Formula; Space group; Case; expt.; Method; Remark; Result
Ti2As; P4/nmm; -; -; DFT-PBEsol; without LO-TO splitting; ω_max(Γ) 388 1/cm
Sn2O3 (ditin trioxide); P21/c; -0.75% biaxial strain parallel to (001); -; DFT-r2SCAN; -; "lowest zone-center optical phonon frequency (negative if imaginary) 67.69 1/cm; mean high-frequency relative permittivity 5.769; n_avg (long-wavelength limit, mean over directions) 2.402"
LaRu; P63/mmc; -; -; DFT-PBEsol; -; mean atomic volume 24.6 Å^3/atom
Ca2LaTaO6; R-3; -; -; DFT-r2SCAN; -; mean atomic volume 14.5 Å^3/atom
RbKO2; C2/c; -; -; DFT-PBEsol; without LO-TO splitting; ω_max(Γ) 843 1/cm
VSb2; I4/mcm; -1% biaxial strain in the (110) plane; -; PET-OMat-S (machine-learned potential); -; lowest zone-center optical phonon frequency (negative if imaginary) 102.7 1/cm
Sr3Ti2SnO9; P-3m1; -; -; PBEsol+U; -; "mean high-frequency relative permittivity 5.142; n_avg (long-wavelength limit, mean over directions) 2.268; optical anisotropy Δn (n_e − n_o) -0.017"
TiAgB; Cmcm; +2.4% biaxial strain in the (100) plane, other dimensions held; -; SCAN; -; electronic density of states near the Fermi level (within about 0.2 eV) 0.434 states/eV per atom
AlB3P2Sb2; Cmm2; -; -; DFT-PBEsol; -; "electronic density of states near the Fermi level (within about 0.2 eV) 0.051 states/eV per atom; G_Hill 67.76 GPa; isotropic Young's modulus in the Voigt–Reuss–Hill (VRH) scheme 167.0 GPa; Poisson's ratio (Hill) 0.233; calculated Vickers hardness (empirical relation) 10.23 GPa; longitudinal wave velocity of the polycrystalline aggregate 6.556 km/s"
NbCrN; P4/nmm; sheared by +1.5% between the [100] and [001] axes; -; DFT-PBEsol; -; "electronic density of states near the Fermi level (within about 0.2 eV) 0.375 states/eV per atom; strain energy 0.984 meV/atom; shear stress component 1.909 GPa"
Mn2Ni3Cu; P4/mmm; -; -; DFT-PBEsol; -; "electronic density of states near the Fermi level (within about 0.4 eV) 0.983 states/eV per atom; G_Hill 96.38 GPa; isotropic Young's modulus in the Voigt–Reuss–Hill (VRH) scheme 246.8 GPa; max. Γ phonon freq. (computed cell) 291.6 1/cm; highest spin magnetic moment among all atomic sites 2.679 Bohr magnetons; Poisson's ratio (Hill) 0.280"
InSiTe2S; C2; pressurized to 2 GPa; -; HSE06+D3(BJ); -; mean atomic volume 25.1 Å^3/atom
montroydite (mercury monoxide); -; (001) plane strained biaxially by +2%, remaining dimensions unchanged; unstrained HgO (Pnma): band gap 2.2 eV (at an unstated temperature); GW (G0W0 from r2SCAN); -; calculated VBM–CBM gap 2.69 eV
SrZnSn; P63/mmc; -; -; optB88-vdW; -; mean atomic volume 28.2 Å^3/atom
InAlB2N4; Pm; -; -; revPBE0; -; calculated VBM–CBM gap 4.25 eV
Na2CuGaF6; C2/m; on the lattice of Ag2CuGaF6; -; PBEsol+D3(BJ); -; static dielectric constant κ 6.2
Ca4Pd4ZnHg; C2/m; -; -; optB86b-vdW; -; calculated VBM–CBM gap 0.00 eV
AgCuAl2Te4; I-4; (100) plane strained biaxially by +3%, remaining dimensions unchanged; -; CAM-B3LYP; -; calculated VBM–CBM gap 4.22 eV
AgMg2GaS4; I-42m; -; -; PET-OMat-S (machine-learned potential); without LO-TO splitting; ω_max(Γ) 338 1/cm
NaGaSe2; P-3m1; -; -; DFT-PBEsol; doubtful: two programs disagree under PBEsol; "average lattice thermal conductivity at 300 K 1.937 W/(m·K); lattice thermal conductivity perpendicular to the c axis at 300 K 2.208 W/(m·K); isotropic average of the lattice thermal conductivity tensor at 300 K in the absence of isotopic disorder 1.947 W/(m·K)"
AlVO4 (aluminium orthovanadate); F-43m; -; -; DFT-PBEsol; -; heat of formation -2.65 eV atom⁻¹
NiCu3Al2; P-3m1; -; -; OFR2; -; electronic density of states near the Fermi level (within about 0.2 eV) 0.512 states/eV per atom
KCuO; Cmcm; -; -; DFT-HSE06; -; heat of formation -1.02 eV atom⁻¹
Rb2CN2; C2/m; -; -; DFT-PBEsol; -; bulk modulus B_0 29 GPa